## Pt3SeS5, sheet
DFT-PBE results
formation energy per atom: -0.4 eV per atom

## rh-In$_{2}$O$_{3}$, (0001) surface plane, 14.6 Å thick film
DFT-PBEsol results
electron affinity (EA): 5.2 eV
experimental value: In2O3 (Ia-3): electron affinity 4.5 eV

## PbB$_{2}$C$_{2}$ (space group I4/mcm)
DFT-PBE results
ω$_{max}$(Γ) of the simulation cell: 1277 cm-1

## Ta$_{2}$NbVO$_{10}$ (space group Pm)
DFT-PBEsol results
remark: doubtful: the cell isn't fully relaxed
formation energy per atom: -2.6 eV per atom

## TiPtSe4 (space group P-3m1), neutral Se vacancy (next to 3 Ti), 24-atom cell, from the pure elements
rVV10 results
remark: doubtful: it includes the strain energy of another functional's geometry
E$_{f}$: 2.7 eV

## Hf$_{2}$ZrS$_{4}$Se$_{2}$ (space group C2/m), 2D slab, 1 monolayer
PET-OMAD-S+D3(BJ) (machine-learned potential) results
cleavage energy E$_{cl}$: 0.7 J/m2

## pyrite-type PtSb$_{2}$ (space group Pa$\bar{3}$), (001) surface plane, 6.5 Å thick film
DFT-PBEsol results
computed band gap: 0.2 eV
experimental value: bulk PtSb2 (Pa-3): band gap 0.11 eV (10 K)

## In$_{2}$AlP$_{3}$ (space group P3m1), arsenic atom occupying a phosphorus lattice site (As$_\text{P}$) (next to 4 In), 1 of 12 replaced
PBE0@PBE results
computed maximum gap around the Fermi energy: 2.336 eV
computed gap between the highest occupied and lowest unoccupied levels: 2.336 eV

## Sn$_{2}$GeSiO$_{8}$ (space group Cmm2), neutral vacant tin site (Va$_\text{Sn}$) (site 2 of 2), 24 atoms per supercell, pure elements as reference
PW91 results
remark: doubtful: it includes the strain energy of another functional's geometry
E$_{f}$: 10.2 eV

## Pt, substitutional palladium (Pd$_\text{Pt}$), 1 of 27 replaced
DFT-r2SCAN results
density of electronic states g(E) within roughly 0.4 eV on either side of the Fermi level: 1.446 states/eV per atom

## Sn$_{3}$Si$_{2}$CGe$_{4}$ (space group Imm2)
DFT-r2SCAN results
density of electronic states g(E) within roughly 0.4 eV on either side of the Fermi level: 0.063 states/eV per atom

## Sr$_{2}$HfTiO$_{6}$ (space group I4/m)
DFT-PBE results
remark: doubtful
average electron effective mass: 0.80 m₀

## YSc$_{2}$In$_{3}$N$_{6}$ (space group Cm), neutral vacant indium site (Va$_\text{In}$) (site 2 of 3), 24 atoms/cell
DFT-PBE results
mean radial shift ⟨Δr⟩ of the defect's first neighbours (negative if inward): 0.121 Å
maximum atomic displacement in the host lattice: 0.162 Å

## ScAlO$_{3}$ (space group R3c), cadmium atom occupying an aluminum lattice site (Cd$_\text{Al}$), 1 of 8 replaced
DFT-PBE results
substitution energy E$_{sub}$: 7.3 eV

## BaLa2HfO6 (space group P21/c), (001) surface, 4.4 Å film
WC results
remark: doubtful: it includes the strain energy of another functional's geometry
E$_{surf}$: 1.4 J/m2

## CdI2-type HfS$_{2}$
optB88-vdW results
formation energy per atom: -1.9 eV per atom

## TaAs (space group I4$_{1}$md)
MS2 results
remark: doubtful: it includes the strain energy of another functional's geometry
formation energy per atom: -0.6 eV per atom

## vacancy-ordered double perovskite Rb$_{2}$PdCl$_{6}$, (111) surface plane, 17.1 Å thick film
DFT-r2SCAN results
E$_{surf}$: 0.1 J/m2

## Ti$_{2}$Zn$_{3}$Rh$_{3}$ (space group Fmmm)
DFT-PBE results
V/N: 14 A^3/atom

## 2H-WTe2 (space group P63/mmc), sheet, 1 layer
DFT-r2SCAN results
electron affinity (EA): 3.6 eV

## In$_{2}$AlP$_{2}$As (space group Cm)
DFT-PBEsol results
V/N: 24 A^3/atom

## hexagonal LaCl$_{3}$, selenium atom occupying a chlorine lattice site (Se$_\text{Cl}$), 1 of 18 replaced
DFT-PBE results
total magnetic moment per cell: 0.999 Bohr magnetons
largest local magnetic moment (spin contribution): 0.475 Bohr magnetons

## BaPd$_{2}$P$_{2}$ (space group Fmmm), selenium atom occupying a phosphorus lattice site (Se$_\text{P}$) (4-fold site), 1 of 12 replaced
rev-vdW-DF2 results
density of electronic states g(E) within roughly 0.4 eV on either side of the Fermi level: 0.365 states/eV per atom

## monoclinic rubidium fluorosulfite (space group P2_1/m)
DFT-PBE results
computed band gap: 4.1 eV